Calculated properties

CuScBr4 (space group C2/m); DFT-PBE; computed direct band gap 0.351 eV
GeSSe, 2D sheet; HSE06@PBE; computed direct band gap 1.399 eV
wurtzite AlP (space group P63mc), under +2.25% shear between [11-20] and [0001]; GW (G₀W₀@LDA); computed direct band gap 3.194 eV [expt.: unstrained AlP (F-43m): smallest direct gap 3.6 eV (298 K, at zone centre)]
Sn5Ge3O8 (space group Imm2), (001) biaxial strain, ε = +1.5%; HSE06@PBE; computed direct band gap 1.318 eV
SnSiO4 (space group C2); HSE06@PBE; computed direct band gap 4.677 eV
Mo4Se7Te (space group Pm); GW (G₀W₀@PBE); computed direct band gap 1.176 eV
W2S3Te (space group Pmn21); HSE06@PBE; computed direct band gap 1.587 eV
SnO2 (space group R32); DFT-PBEsol; computed direct band gap 1.964 eV [expt.: SnO2 (rutile, P42/mnm): band gap 3.8 eV (powder, UV-vis-NIR diffuse reflectance)]
WBa3O6 (space group Fm-3m); vdW-DF; computed direct band gap 2.627 eV
SnZnTe2, sheet, +3% biaxial strain in its plane; HSE06@PBE; computed direct band gap 1.743 eV
InTlMg2H6 (space group P4/mmm), ε_biax = +3.6% in the (100) plane, all other strains zero; HSE06@PBE; computed direct band gap 2.573 eV
ZrHfS2Se2, 2D sheet, in-plane strain: +2%, biaxial; GLLB-SC; computed direct band gap 1.981 eV
cubic CdRbCl3 (space group Pm-3m); hybrid DFT (HSE06); computed direct band gap 3.366 eV
Bi6Te5Se (space group P3m1), ε_[1-100] = -2%, uniaxial; HSE06@PBE (remark: doubtful: the k-points may have missed a band edge, or a crossing of bands); computed direct band gap 0.307 eV
TiLi8O6 (space group R-3); DFT (LDA); computed direct band gap 3.637 eV
PtSnS4 (space group P2/m); DFT (LDA); computed direct band gap 0.960 eV